DFT (PBEsol) predicts that GeTiO3 [R-3] has a calculated direct gap Eg,dir of 1.449 eV.
MEAM (force field) gives MnFe2Co4Ni5 [Pmm2] (+0.8% biaxial strain in the (001) plane) a V/N of 11 Å³ per atom.
DFT (PBEsol) gives MgBi2TiO6 [R-3] (+3% biaxial strain in the (0001) plane) a strain energy Es of 16.53 meV/atom and an average in-plane stress (σxx + σyy)/2 (tensile > 0) of 7.209 GPa.
RPBE gives bcc silver (remark: doubtful) a DOS within ~0.2 eV of EF of 0.284 states/eV per atom.
DFT (PBEsol) gives a freestanding sheet of NbSTe (remark: doubtful) a DOS within ~0.2 eV of EF of 1.128 states/eV per atom.
PBE0 gives ordered Mg0.2Zn0.8S [R3m] a calculated energy band gap of 4.2 eV.
DFT (PBEsol) gives MgZn5O6 [P3m1] (+1% biaxial strain in the (0001) plane) a strain energy Es of 1.467 meV/atom and an average in-plane stress (σxx + σyy)/2 (tensile > 0) of 2.108 GPa.
rev-vdW-DF2 predicts that WMo3Se2Te6 [Pm] (-1% biaxial strain in the (001) plane) has a lattice parameter a of 5.955 Å, a lattice parameter b of 3.443 Å, a lattice parameter c of 13.96 Å, a crystal density of 8.093 g/cm3, a mean nearest-neighbour distance of 2.633 Å and a smallest first-neighbour distance of selenium of 2.538 Å.
PET-OMAD-S (machine-learned potential) predicts that Zr4C3N [Pm-3m] has a formation energy per atom of -1.2 eV atom⁻¹.
Experimentally, Si0.5Ge0.5 (diamond-type random alloy, Fd-3m) has a highest zone-centre phonon of 490 cm⁻¹ (film, 300 K, Raman scattering). DFT (PBE) gives zinc-blende Si0.5Ge0.5 (+3.6% biaxial strain in the (110) plane) (remark: without LO-TO splitting) an ω_max(Γ) of 386 cm⁻¹.
DFT (PBEsol) gives LiBiHfTiO6 [F-43m] (at 9 GPa) a V/N of 12 Å³ per atom.
rev-vdW-DF2 predicts that B2NP [Pmm2] has a me* of 0.67 mₑ.
PBE+D3 predicts that ordered MgSe0.2Te0.8 [R3m] has a me* of 0.21 mₑ.
HSE06@PBE gives Ba2HgAl2O6 [R-3m] (on the lattice of Ba2HgGa2O6) a calculated energy band gap of 2.5 eV.
DFT (PBEsol) gives Y2GaAlN4 [Cm] a directionally averaged hole effective mass (harmonic mean) of 3.212 mₑ.
DFT (PBEsol) predicts that ordered Zr0.75Ti0.25N [I4/mmm] has a formation energy per atom of -1.9 eV atom⁻¹.
Measurements on SiO2 (amorphous) find a band gap of 8.9 eV (approximate). DFT (r2SCAN) predicts that silica (SiO2) [P6222] has a calculated energy band gap of 6.3 eV.
DFT (LDA) gives BaHg2Si2Te7 [Pc] (remark: doubtful: it includes the strain energy of another functional's geometry) a formation energy per atom of -0.3 eV atom⁻¹.
DFT (PBE) gives tetragonal lead titanate [P4mm] (remark: doubtful: it includes the strain energy of another functional's geometry) an E − E(Pm-3m) of -30.22 meV/atom.
DFT (PBE) gives AlIn2GaO6 [R3] a calculated energy band gap of 1.9 eV.
DFT (PBEsol) gives γ-Zn3P2O8 (-1% uniaxial strain along [010]) a longest Zn bond length in the first coordination shell of 2.202 Å and a ⟨ε⊥⟩ of 0.312 %.
r²SCAN+D3(BJ) predicts that Pt3TeSe5 [P3m1] (+2.4% biaxial strain in the (0001) plane) (remark: doubtful) has a DOS within ~0.2 eV of EF of 0.324 states/eV per atom.
DFT (PBE) gives ScGaAl2N4 [Pm] (+1.6% biaxial strain in the (001) plane, other dimensions held) a me* of 0.29 mₑ.
In experiments on AlN (P63mc), the band gap is 6.1 eV. RPBE predicts that AlN [Fm-3m] has a calculated energy band gap of 4.7 eV.
Stillinger-Weber (force field) gives Cd2Zn3Se3Te2 [R3m] an arithmetic mean of the Voigt and Reuss shear moduli of 26.44 GPa, an aggregate Young's modulus Y (VRH) of 69.13 GPa, an elastic constant C11 of 101.0 GPa, an elastic constant C12 of 44.06 GPa, an elastic constant C13 of 37.89 GPa and an elastic constant C33 of 97.46 GPa.
GFN1-xTB (tight binding) gives 4H-silicon carbide (started as P63mc (form 2)) an E − E(R3m) of 2.33 meV/atom.
DFT (r2SCAN) gives PtTa4C4Sn [P3m1] a V/N of 16 Å³ per atom.
PET-MAD-S 1.6 (machine-learned potential) predicts that tantalum pentoxide (Ta2O5) [Cmmm] (-1.5% biaxial strain in the (010) plane, other dimensions held) has a strain energy Es of 11.37 meV/atom and an average in-plane stress (σxx + σyy)/2 (tensile > 0) of -9.131 GPa.
rigid-ion Morse (force field) predicts that zinc metastannate (ZnSnO3) [C2/m] has a bulk modulus K of 150 GPa.
SevenNet-l3i5 (machine-learned potential) predicts that Hf8Al4CN3 [P-3m1] (+3% biaxial strain in the (0001) plane) has a strain energy Es of 21.30 meV/atom and an average in-plane stress (σxx + σyy)/2 (tensile > 0) of 6.904 GPa.
DFT (PBEsol) gives Li2TaAsO6 [R-3] an elastic constant C13 of 128.7 GPa, an elastic constant C33 of 306.9 GPa, an elastic constant C44 of 140.3 GPa, a polycrystalline Poisson's ratio ν (Hill average) of 0.226, an aggregate compressional wave velocity VP of 7.197 km/s and a transverse acoustic velocity vT in polycrystalline form of 4.284 km/s.
rSCAN gives Ge2Bi2Te5 [R3m] (+2.25% biaxial strain in the (0001) plane, other dimensions held) a me* of 1.25 mₑ.